Computed values

TiMoSSe3 in P3m1, trigonal, keeping the WMoSSe3 lattice; rev-vdW-DF2; density of states within about 0.2 eV of the Fermi level 0.236 states/eV per atom
Ni3Al in Fm-3m, cubic, pressure: 6 GPa; WC; calculated band gap 0.00 eV; vs expt.: Ni3Al (Cu3Au type, Pm-3m) at ambient pressure: band gap 0 eV (a metal, no gap)
ZnSnSSe in P3m1; PBEsol (remark: doubtful); lattice constant c 7.755 Å
Ta3Nb3CN2 in P3m1; MACE-MPA-0 (machine-learned potential) (remark: without LO-TO splitting); top optical phonon 566 cm-1
PbSnSeTe in P4/mmm, tetragonal, +1% strain applied along the [110] axis; PBEsol; lattice constant a 4.427 Å; lattice constant c 6.196 Å; density 7.280 g/cm³; mean distance to the nearest neighbour 3.098 Å; shortest distance from Pb to its first shell of neighbours 3.098 Å; longest distance from Pb to its first shell of neighbours 3.147 Å
RbSr3AsSe2 in P4/mmm, -3% biaxial strain in the (001) plane, other dimensions held; AM05; calculated band gap 0.00 eV
Ti3MoAl8 in Amm2, orthorhombic, -0.75% strain applied along the [100] axis; PBEsol; density of states within about 0.4 eV of the Fermi level 0.559 states/eV per atom; energy relative to the unstrained cell 0.515 meV/atom; uniaxial stress, positive in tension -1.200 GPa
delafossite AuAlO2 in R-3m, rhombohedral; WC (remark: doubtful); density of states within about 0.2 eV of the Fermi level 0.045 states/eV per atom
Hf2NbVN4 in C2/m, monoclinic, -0.8% strain applied along the [010] axis; PBEsol; longest distance from N to its first shell of neighbours 2.246 Å; mean transverse strain 0.230 %
ordered Al0.75Ga0.25N in Pm-3m, cubic, (001)-plane biaxial strain: +2.25%; PBEsol; lowest optical phonon at the zone centre (negative if imaginary) 197.3 cm⁻¹; mean electronic relative permittivity 5.937; long-wavelength refractive index (mean over directions) 2.437
ErNbMo2 in P2/m, monoclinic, keeping the ZrNbMo2 lattice; PBEsol (remark: doubtful); mean Fermi velocity 2.236 10⁵ m/s
Rh2Ni3Al10 in P4/mmm, tetragonal, (001)-plane biaxial strain: +4.5%; PBEsol; density of states within about 0.4 eV of the Fermi level 0.405 states/eV per atom; energy relative to the unstrained cell 43.29 meV/atom; mean in-plane stress, positive in tension 9.379 GPa
Ru3IrCo3 in P3m1, trigonal, -1% strain applied along the [0001] axis; PBE; lattice constant a 2.678 Å; lattice constant c 28.73 Å; density 12.51 g/cm³; mean distance to the nearest neighbour 2.538 Å; shortest distance from Ru to its first shell of neighbours 2.526 Å; longest distance from Ru to its first shell of neighbours 2.678 Å
Ti4Al2CN in P-3m1, at 2.5 GPa; PBEsol; volume 13.1 Å³/atom
γ-GaSe, (0001)-plane biaxial strain: -1%; PBE+D3(BJ) (remark: without LO-TO splitting); top optical phonon 307 cm-1; vs expt.: unstrained GaSe (γ, R3m): highest zone-centre phonon 307.4 cm⁻¹ (single crystal, 298 K, A1 mode, Raman scattering)
NbNiAl2 in I-4m2; WC; calculated band gap 0.00 eV
Cd2MnZnTe4 in Cm, monoclinic, +2% strain applied along the [100] axis; PBE; net moment 0.62 μB/atom
cubic LaAlO3 in Pm-3m, +1.5% biaxial strain in the (001) plane, other dimensions held; GW (G₀W₀@PBE); calculated band gap 4.55 eV; vs expt.: unstrained LaAlO3 (R-3c): band gap 5.6 eV (single crystal, optical measurement)
Ge3S2Se4, 2D form, keeping the Sn3S2Se4 lattice; r²SCAN (remark: doubtful); ionization energy 6.76 eV
BaFeO3 in Pm-3m, cubic; PBE; volume 12.3 Å³/atom; vs expt.: BaFeO3 (R3m): volume 13.08 Å³/atom (293 K, diffraction)
rhombohedral BiAlO3; MACE-MPA-0 (machine-learned potential); volume 11.6 Å³/atom
ordered Cd0.875Zn0.125S in P3m1, trigonal, keeping the Cd7ZnSe8 lattice; HSE06@PBE; calculated band gap 1.77 eV
HfTiSi2 in Pmc21; vdW-DF; density of states within about 0.4 eV of the Fermi level 0.350 states/eV per atom
CsNaO8I2 in R-3m; revPBE+D3(BJ); mean electron mass 0.70 m_e
VNbCB in R3m, rhombohedral; BLYP (remark: doubtful: the average over energy may be far from the value at the Fermi level itself, and can even change the other way); density of states within about 0.2 eV of the Fermi level 0.495 states/eV per atom
zinc-blende GaP in F-43m; LDA; shear modulus (Hill average) 56.40 GPa; Young's modulus (Hill average) 139.9 GPa; elastic constant C11 142.8 GPa; elastic constant C12 63.49 GPa; elastic constant C44 71.38 GPa; vs expt.: shear modulus 55.3 GPa (isotropic average of measured elastic constants), Young's modulus 139 GPa (polycrystal, 298 K), C11 141.2 GPa (cubic ZnS structure), C12 62.6 GPa (single crystal, Brillouin scattering), C44 70.33 GPa (single crystal, 300 K)
MoGeO4 in I-4m2, tetragonal; PET-OMAD-S (machine-learned potential); elastic constant C44 34.58 GPa; Poisson's ratio (Hill average) 0.372; longitudinal speed of sound in a polycrystal 6.288 km/s; transverse speed of sound in a polycrystal 2.837 km/s; elastic Debye temperature 418.9 K
α-cristobalite-like CO2; PBE+D3(BJ); volume 7.7 Å³/atom; vs expt.: CO2 (Pa-3): volume 14.82 Å³/atom (150 K, diffraction)
ZnCd5Te6 in P31m, trigonal; PET-OMAD-S (machine-learned potential); volume 33.1 Å³/atom
Ba4CaO5 in I4/mmm, -1.6% biaxial strain in the (100) plane; PBE; hole mass (harmonic mean over directions) 1.032 m_e; energy relative to the unstrained cell 4.416 meV/atom; mean in-plane stress, positive in tension -2.049 GPa
Ga2AlP3 in P3m1, trigonal, (0001)-plane biaxial strain: +2.4%; r²SCAN (remark: without LO-TO splitting); top optical phonon 462 cm-1
PtNi6 in C2/m, monoclinic, ferromagnetic configuration; LDA; density of states within about 0.4 eV of the Fermi level 1.579 states/eV per atom; spin polarisation near the Fermi level -50.27 %; largest spin moment on one atom 0.619 μB